Calculated properties

Crystal, Space group, Case, expt., Method, Cell volume per atom [Å3/atom]
InLuMg2Y2, "P-3m1, no. 164", biaxially strained by +0.75% in the (0001) plane, -, BLYP, 27.6
Ba2NbS2Se2, "I4/mmm, no. 139", -, -, DFT-LDA, 25.8
FRb3Te, "Pm-3m, no. 221", biaxially strained by +2% in the (001) plane, -, HSE, 35.3
CsCl-type GaRh, -, -, volume = 13.55 Å³/atom (diffraction), r²SCAN, 13.5